{"formula": "Hg2Cu3S5", "sg": "R3m", "xc": "PET-OMat-S (machine-learned potential)", "shear modulus (Hill average) [GPa]": 13.97, "Young's modulus (Hill average) [GPa]": 39.16, "elastic constant C11 [GPa]": 80.30, "elastic constant C12 [GPa]": 54.86, "elastic constant C13 [GPa]": 55.20, "elastic constant C33 [GPa]": 114.5}
{"formula": "VCoSi (vanadium cobalt silicide)", "sg": "P-62m, No. 189", "xc": "HSE06 hybrid DFT", "calculated band gap [eV]": 0.00}
{"formula": "Ag2CdGeCl6", "sg": "R3", "xc": "r2SCAN meta-GGA", "remark": "without LO-TO splitting", "highest zone-center phonon frequency [cm-1]": 253}
{"formula": "Al3Pt", "sg": "Pm-3m", "xc": "WC", "calculated band gap [eV]": 0.00}
{"formula": "Mg-Co compound Mg5Co", "sg": "P4/mmm, No. 123", "xc": "DFT (PBEsol)", "bulk modulus [GPa]": 48}
{"formula": "Nb-Mn compound NbMn", "sg": "Pm-3m, No. 221", "xc": "SCAN+rVV10", "density of states within about 0.2 eV of the Fermi level [states/eV per atom]": 0.296, "mean Fermi velocity [10⁵ m/s]": 7.270}
{"formula": "Ca3Cu2Zn2P4 (calcium copper zinc phosphide)", "sg": "P-3m1, No. 164", "case": "-1.5% uniaxial strain along [0001]", "xc": "r2SCAN meta-GGA", "mean transverse strain [%]": 0.242}
{"formula": "BaSrAuP", "sg": "F-43m", "xc": "EV93", "remark": "doubtful", "mean electronic relative permittivity": 15.80, "long-wavelength refractive index (mean over directions)": 3.975}
{"formula": "CrB4", "sg": "Pnnm", "xc": "PET-OMat-S (machine-learned potential)", "volume [Å³/atom]": 7.4, "expt.": "CrB4 (Immm): volume = 7.48 Å³/atom (293 K, diffraction)"}
{"formula": "Ga2InAsSb2", "sg": "P3m1, No. 156", "case": "-4.5% biaxial strain in the (10-10) plane, other dimensions held", "xc": "HISS", "calculated band gap [eV]": 0.00}
{"formula": "Ir-Mg-Al compound Ir2MgAl", "sg": "P4/mmm, No. 123", "xc": "HSE06 hybrid DFT", "formation energy [eV/atom]": -0.86}
{"formula": "HfZn2Ge", "sg": "P4/mmm", "xc": "HSE06 hybrid DFT", "elastic Debye temperature [K]": 324.6}
{"formula": "Tb2B", "sg": "R-3m", "xc": "r2SCAN meta-GGA", "volume [Å³/atom]": 25.1}
{"formula": "Au-Zn-Al compound Au3ZnAl2", "sg": "P4/mmm, No. 123", "xc": "GAM", "volume [Å³/atom]": 16.6}
{"formula": "HfWTiN3", "sg": "P-3m1", "xc": "r2SCAN+D3(BJ)", "volume [Å³/atom]": 10.3}
{"formula": "Ag2Na4PSb", "sg": "Amm2, No. 38", "xc": "MS1", "remark": "doubtful: it includes the strain energy of another functional's geometry", "formation energy [eV/atom]": -0.38}
{"formula": "Pt-Ni compound PtNi5", "sg": "P-6m2, No. 187", "case": "-0.75% biaxial strain in the (0001) plane", "xc": "HSE06 hybrid DFT", "remark": "doubtful: the run may have ended in a false, metastable or unconverged electronic or spin state", "energy relative to the unstrained cell [meV/atom]": 75.74}
{"formula": "AgF (silver fluoride)", "sg": "P63/mmc, No. 194", "case": "-1.2% biaxial strain in the (0001) plane", "xc": "HSE06 hybrid DFT", "remark": "doubtful: it relaxed to a cell whose proportions differ from the given one's by over 8%", "calculated smallest direct gap [eV]": 2.021, "energy relative to the unstrained cell [meV/atom]": 0.603, "mean in-plane stress, positive in tension [GPa]": -0.536, "expt.": "unstrained AgF (Fm-3m): smallest direct gap = 4.63 eV (single crystal, direct transition at zone centre)"}
{"formula": "Re-Ga compound Re3Ga", "sg": "Fm-3m, No. 225", "case": "on the lattice of Mn3Ga", "xc": "HISS", "remark": "without LO-TO splitting", "highest zone-center phonon frequency [cm-1]": 143}
{"formula": "tetrataenite (FeNi)", "case": "+1.5% biaxial strain in the (110) plane", "xc": "r2SCAN meta-GGA", "net magnetic moment [μB/atom]": 1.76, "expt.": "unstrained FeNi (alloy, Fm-3m): saturation moment per atom = 1.64 μB (magnetic induction)"}
{"formula": "NbTiCN", "sg": "P2/m", "case": "on the lattice of VTiCN", "xc": "DFT (PBEsol)", "density of states within about 0.2 eV of the Fermi level [states/eV per atom]": 0.291}
{"formula": "Ti5VNiPd", "sg": "Pmm2", "xc": "r2SCAN meta-GGA", "density of states within about 0.2 eV of the Fermi level [states/eV per atom]": 1.040}
{"formula": "Sc-Zr-In compound Sc2ZrIn", "sg": "P4/mmm, No. 123", "case": "-2% biaxial strain in the (001) plane", "xc": "DFT (PBEsol)", "density of states within about 0.2 eV of the Fermi level [states/eV per atom]": 0.993, "mean Fermi velocity [10⁵ m/s]": 2.614, "mean in-plane stress, positive in tension [GPa]": -1.365}
{"formula": "Ca-Li-In compound CaLi2In", "sg": "Fm-3m, No. 225", "case": "on the lattice of CaAu2In", "xc": "DFT (PBEsol)", "electron-phonon coupling constant λ": 0.446, "electrons' mean free path at 300 K [nm]": 5.261}